Simulation summary

* Sn2Pb5Se7 (Immm, #71), 29% unlike-species pairs, Immm ordering: hybrid DFT (HSE06) calculated bandgap energy 0.40 eV
* Zn2AuYGe (I4mm, #107): DFT (PBEsol) calculated bandgap energy 0.00 eV
* Mn2PbF6 (P-31m, #162), FM ordering: hybrid DFT (HSE06) calculated bandgap energy 4.49 eV
* Cu7Ag (Fm-3m, #225): revTPSS calculated bandgap energy 0.00 eV
* gallium vanadate (Cmcm, #63): DFT (PBEsol) calculated bandgap energy 3.07 eV
* Zn4AlGaO7 (P63/mmc): DFT (r2SCAN) calculated bandgap energy 1.76 eV
* Nb4FeIr3 (I4/mmm): hybrid DFT (HSE06) calculated bandgap energy 0.00 eV
* PdCo2Si4 (R-3m): mBEEF calculated bandgap energy 0.00 eV
* Mn2Fe2Pd3 (Imm2), +4.5% shear strain between [100] and [010]: PBEsol+DMFT calculated bandgap energy 0.00 eV
* Ta2Mo5Co (Pmmm): DFT (PBEsol) calculated bandgap energy 0.00 eV
* Eu2PBr (R-3m, #166), +1% [11-20] uniaxial strain: DFT (PBEsol) calculated bandgap energy 0.00 eV
* elpasolite cesium silver bismuth chloride: vdW-DF-cx calculated bandgap energy 1.70 eV [expt.: band gap 2.77 eV (cubic double perovskite, powder, optical absorption)]
* sodium gallate (R-3m, #166), lattice fixed to that of AgGaO2: DFT (r2SCAN) calculated bandgap energy 1.71 eV
* CuGa4AlTe8 (P-42m): Hartree-Fock calculated bandgap energy 6.26 eV
* diiron silicide (P-3m1, #164), (0001) in-plane biaxial strain of -0.5%: DFT (PBEsol) calculated bandgap energy 0.00 eV
* Pt2Yb (Fd-3m, #227): hybrid DFT (HSE06) (remark: 4f levels left out) calculated bandgap energy 0.00 eV
* Li3AuCa (I4mm, #107): LAK calculated bandgap energy 0.00 eV
* Sr2AsBr (R-3m, #166): hybrid DFT (HSE06) calculated bandgap energy 2.09 eV
* Au3Ni4 (I4/mmm, #139), FM ordering: DFT (r2SCAN) calculated bandgap energy 0.00 eV
* PtTi3 (Cmcm, #63): hybrid DFT (HSE06) (remark: doubtful: it relaxed to a cell whose proportions differ from the given one's by over 8%) calculated bandgap energy 0.00 eV [expt.: PtTi3 (A15, Pm-3n): band gap 0 eV (a metal, no gap)]
* SnC2N2Se2 (P-1, #2), under 2 GPa: DSH calculated bandgap energy 3.22 eV
* ordered Hf0.8Zr0.2Se2, 2D form, biaxial strain ε_∥ = +0.75%: HISS+SOC calculated bandgap energy 1.58 eV
* Ag6Ge2O7 (P21), -2% uniaxial strain along [001]: HISS calculated bandgap energy 1.98 eV
* Ga6N2P3As (Cm): DFT (r2SCAN) calculated bandgap energy 0.00 eV